Calculated properties

At the DFT-PBE level, ordered LiCl0.75Br0.25 (No. 12) ((001) in-plane biaxial strain of +1.5%) shows a calculated lowest direct band-gap energy E_dir of 5.598 eV.
According to GW (G0W0@PBE), smithsonite (ZnCO3) has a calculated lowest direct band-gap energy E_dir of 7.219 eV.
According to WC, HgZnS2 (R3m) has a calculated lowest direct band-gap energy E_dir of 0.323 eV.
In experiments on AlN (F-43m), the smallest direct gap is 5.93 eV (film, spectroscopic ellipsometry). At the DFT-HSE06 level, AlN (F-43m) shows a calculated lowest direct band-gap energy E_dir of 5.495 eV.
At the GW (G0W0@PBE) level, Si2N2O (Cmc21) (-3% biaxial strain in the (010) plane) shows a calculated lowest direct band-gap energy E_dir of 7.618 eV.
As measured, Sb2WO6 (P-1) has a band gap of 2.42 eV (nanostructure, UV-vis absorption edge of a suspension). At the DFT (LDA) level, Sb2WO6 (No. 41) shows a calculated lowest direct band-gap energy E_dir of 1.089 eV.
In experiments on unstrained KI (rocksalt, Fm-3m), the band gap is 6.0 eV. At the HSE06@PBE level, B2 KI ((110) in-plane biaxial strain of +0.8%) shows a calculated lowest direct band-gap energy E_dir of 4.684 eV.
At the GW (G0W0@PBE) level, ordered Na0.5Li2.5Sb (No. 156) shows a calculated lowest direct band-gap energy E_dir of 2.174 eV.